Computed values

Within LDA, rhombohedral Ba2AgP (R3m, #160) (remark: without LO-TO splitting) is found to have a top optical phonon of 211 cm-1.

tetragonal SrFeGe (P4/nmm, #129) was studied in SevenNet-0 (machine-learned potential) (remark: not the ground state; without LO-TO splitting), where its top optical phonon equals 265 cm-1.

fct CoPt (-2.4% uniaxial strain parallel to [110]) was studied in MACE-MPA-0 (machine-learned potential) (remark: without LO-TO splitting), where its top optical phonon equals 194 cm-1.

Within PET-MAD-S 1.6 (machine-learned potential), cubic RbCaCl3 (Pm-3m, #221) (remark: without LO-TO splitting) is found to have a top optical phonon of 287 cm-1.

orthorhombic Ta3P5 (Cmcm, #63) (under biaxial strain of +3% in the (010) plane) was studied in PET-MAD-S 1.6 (machine-learned potential) (remark: without LO-TO splitting), where its top optical phonon equals 447 cm-1.

Within PET-MAD-S 1.6 (machine-learned potential), Ti3VCN3 (P4mm) (remark: without LO-TO splitting) is found to have a top optical phonon of 607 cm-1.

Within HSE06, BaAgZnGa2 (I-4m2) (remark: without LO-TO splitting) is found to have a top optical phonon of 166 cm-1.

Sr3Fe2O5 (Immm) (at 6 GPa) was studied in SevenNet-l3i5 (machine-learned potential) (remark: without LO-TO splitting), where its top optical phonon equals 501 cm-1.

Within PBEsol, Rh2PtIn (I4/mmm) (remark: without LO-TO splitting) is found to have a top optical phonon of 221 cm-1.

Within PBEsol, rhombohedral ordered Ge0.6Si0.4 (R-3m, #166) (under biaxial strain of +1.5% in the (0001) plane) (remark: without LO-TO splitting) is found to have a top optical phonon of 456 cm-1.

trigonal InGaPBi (P3m1, #156) (using the InGaPSb cell parameters) was studied in WC (remark: without LO-TO splitting), where its top optical phonon equals 345 cm-1.

Within PET-OMat-S+D3(BJ) (machine-learned potential), ZrS2 (P63mc) (+2% uniaxial strain along [11-20]) (remark: without LO-TO splitting) is found to have a top optical phonon of 343 cm-1. Experimentally, unstrained ZrS2 (1T trigonal, P-3m1) has a highest zone-centre phonon of 334 cm⁻¹ (300 K, micro-Raman spectroscopy).

monoclinic SnMoTe4 (Cm, #8) was studied in rVV10 (remark: without LO-TO splitting), where its top optical phonon equals 203 cm-1.

Within r2SCAN, rhombohedral Mg5SSeTe3 (R3m, #160) (+1.6% [0001] uniaxial strain, lateral dimensions fixed) (remark: without LO-TO splitting) is found to have a top optical phonon of 362 cm-1.

monoclinic Sr2As2O2S3 (C2/m, #12) was studied in MACE-MPA-0+D3(BJ) (machine-learned potential) (remark: without LO-TO splitting), where its top optical phonon equals 703 cm-1.

Within MACE-MPA-0 (machine-learned potential), BaNbCuAs2 (I-4m2) (remark: without LO-TO splitting) is found to have a top optical phonon of 213 cm-1.

Within MACE-MPA-0+D3(BJ) (machine-learned potential), monoclinic CuC4N2H4Cl2 (C2/m, #12) (under 3 GPa) (remark: without LO-TO splitting) is found to have a top optical phonon of 3177 cm-1.

Within PET-OMAD-S (machine-learned potential), orthorhombic TaNb2Hg6In3 (Cmmm, #65) (using the TaNb2Au6In3 cell parameters) (remark: without LO-TO splitting) is found to have a top optical phonon of 212 cm-1.

tetragonal Pb6CdS7 (I4/mmm, #139) was studied in PBEsol (remark: without LO-TO splitting), where its top optical phonon equals 283 cm-1.

Within PBEsol, monoclinic NaYAs2O7 (C2, #5) (+2% uniaxial strain parallel to [100]) (remark: without LO-TO splitting) is found to have a top optical phonon of 887 cm-1.

orthorhombic Co4AlIn2Ge (Pmmm, #47) was studied in CHGNet 0.3.0 (machine-learned potential) (remark: without LO-TO splitting), where its top optical phonon equals 262 cm-1.

trigonal Cd2Pb2STe3 (P3m1, #156) was studied in PBEsol (remark: without LO-TO splitting), where its top optical phonon equals 251 cm-1.

orthorhombic ordered AlP0.75Sb0.25 (Amm2, #38) was studied in PBEsol (remark: without LO-TO splitting), where its top optical phonon equals 427 cm-1.

Within r2SCAN+D3(BJ), trigonal HfZrTiS6 (P3m1, #156) (remark: without LO-TO splitting) is found to have a top optical phonon of 369 cm-1.